Within DFT-r2SCAN, wolframite-type NiMoO4 (No. 13) is found to have a maximum local moment m_max of 1.60 μ_B, a net magnetization of 0.00 T and an energetic preference for ferromagnetism over the lowest-lying alternative ordering of -21.8 meV per magnetic atom. Measurements on NiMoO4 (C2/m) find an ordered moment of 1.62 μB (for Ni, 1.5 K, neutron powder diffraction).

Within evGW0, RuSe2 (No. 205) is found to have a calculated E_gap of 0.50 eV. Experimentally, it has a band gap of 0.76 eV (single crystal, optical absorption).